[r2SCAN+rVV10] SrAg2Te2 (P-3m1), (11-20) surface, 9.3 Å film: ionization potential = 4.61 eV
[DFT-LDA] Sr8N4O (F-43m), (001) surface, 5.4 Å film (remark: doubtful: it includes the strain energy of another functional's geometry): surface energy = 0.46 J/m2
[HSE06 hybrid DFT] Ti3Ir2NiGa3(10-10) (P-62m, #189), 12.3 Å thick film (remark: doubtful: it includes the strain energy of another functional's geometry): surface energy = 2.65 J/m2
[PBEsol+D3(BJ)] Ga6Se5S, selenium-site tellurium (TeSe) (site 4 of 5) in a sheet, 1 out of 15: theoretical widest gap near the Fermi level = 1.999 eV, theoretical gap between filled and empty levels = 1.999 eV
[HSE06 hybrid DFT] Ag4TiSe4 (I-4, #82), selenium-site tellurium (TeSe), 1 out of 20: theoretical widest gap near the Fermi level = 1.938 eV, theoretical gap between filled and empty levels = 1.938 eV
[RS-DDH] LiNbO3-type ZnTiO3 (R3c): theoretical widest gap near the Fermi level = 4.825 eV, theoretical gap between filled and empty levels = 4.825 eV [experimental value: ZnTiO3 (R-3): band gap 3.06 eV]
[r2SCAN meta-GGA] Sr2InTaO6 (C2/m), S substituting for O (3-fold site), 1 in 24: theoretical widest gap near the Fermi level = 3.889 eV, theoretical gap between filled and empty levels = 3.889 eV [experimental value: undoped Sr2InTaO6 (P21/c): band gap 3.84 eV (powder, diffuse reflectance)]
[r2SCAN+D4] FrK2As (Fm-3m), (110) surface, 5.9 Å film: surface energy = 0.21 J/m2
[PET-OMAD-S+D3(BJ) (machine-learned potential)] Al6NP4As (Pm, #6), neutral antisite nitrogen on the phosphorus sublattice (NP) (site 1 of 4), supercell size: 24 atoms, reference: pure elements: formation energy = -0.04 eV
[HSE06 hybrid DFT] Cd8S4SeTe3 (Pm, #6), sulfur-site phosphorus (PS) (site 2 of 4), 1 out of 8: substitution energy = 2.28 eV
[HSE06 hybrid DFT] Y6Si2SbTe3 (P-1, #2), silicon-site gallium (GaSi), 1 out of 6: density of states within about 0.4 eV of the Fermi level = 0.181 states/eV per atom
[r2SCAN+D3(BJ)-ATM] ordered Ba0.25Ca0.75Se (P4/mmm, #123), neutral missing barium atom (VBa), supercell size: 32 atoms, reference: pure elements (remark: doubtful: it includes the strain energy of another functional's geometry): formation energy = 7.29 eV
[optB88-vdW] Cs2IrBr5 (P4/mmm): magnetic moment = 0.07 μB/atom
[GGA-PBEsol] ZnInAsTe(11-20) (R3m, #160), 8.6 Å thick film: electron affinity = 3.98 eV
[HSE03] NbW3Se5Te3 (Cm, #8): density of states within about 0.4 eV of the Fermi level = 0.353 states/eV per atom
[DFT-LDA] Fe2O3 (R-3c, #167): density of states within about 0.2 eV of the Fermi level = 0.857 states/eV per atom, spin polarisation near the Fermi level = -90.53 %, largest spin moment on one atom = 0.867 μB [experimental value: ordered moment 4.9 μB (hematite, for Fe, bulk)]
[GGA-PBEsol] Cu2Bi5O12 (C2/m, #12), neutral missing oxygen atom (VO) (next to 1 Bi and 2 Cu), supercell size: 38 atoms, reference: pure elements: formation energy = -0.35 eV
[r2SCAN+SOC] Mg2PdBi (P4/mmm, #123): density of states within about 0.2 eV of the Fermi level = 0.403 states/eV per atom
[GGA-PBEsol] SrLaAsS (R3m), neutral La vacancy, 28-atom cell, from the pure elements (remark: doubtful): formation energy = 6.77 eV
[r2SCAN meta-GGA] Mg4Sc5Au (P4/mmm, #123), neutral missing scandium atom (VSc) (site 1 of 3), supercell size: 40 atoms, reference: pure elements: formation energy = 1.66 eV
[r2SCAN+rVV10] SnGeS3 (P2_1/c, #14), two-dimensional structure, 2-layer-thick film: hole mass (harmonic mean over directions) = 0.743 m_e
[rev-vdW-DF2] Zr2TiSe6 (P-31m): formation energy = -1.28 eV/atom
[HSE06 hybrid DFT] Hf2ZrC2N(11-20) (P3m1, #156), 6.5 Å thick film (remark: doubtful: it includes the strain energy of another functional's geometry): surface energy = 3.52 J/m2
[r2SCAN+D3(BJ)] YZrAs(100) (I4/mmm, #139), 6.1 Å thick film: density of states within about 0.2 eV of the Fermi level = 1.173 states/eV per atom
[DFT-LDA] In7GaSe8, sheet (remark: doubtful): electron affinity = 4.70 eV
[AM05] Sc4P3Se (Pm-3m) (remark: doubtful: it includes the strain energy of another functional's geometry): formation energy = -1.63 eV/atom
[HSE06 hybrid DFT] AgCuGeSe3 (Cc, #9): theoretical band gap = 0.49 eV
[r2SCAN meta-GGA] In2Au4BiSb (Amm2, #38): density of states within about 0.4 eV of the Fermi level = 0.372 states/eV per atom
[r2SCAN meta-GGA] MnPdGa2(110) (P4/mmm, #123), 5.9 Å thick film (remark: doubtful: it includes the strain energy of another functional's geometry): surface energy = 1.08 J/m2
[PBEsol+DMFT] Ta2CrS6 (C2/m): largest lasting moment of a d shell in the paramagnet = 2.691 μB, largest instantaneous moment of a d shell = 3.027 μB
[GGA-PBEsol] Sm3InN (Pm-3m, #221): density of states within about 0.4 eV of the Fermi level = 4.136 states/eV per atom, spin polarisation near the Fermi level = 83.50 %, largest spin moment on one atom = 5.356 μB
[LDA+U] HfTi2SiO8 (Cmm2, #35): theoretical widest gap near the Fermi level = 1.974 eV, theoretical gap between filled and empty levels = 1.974 eV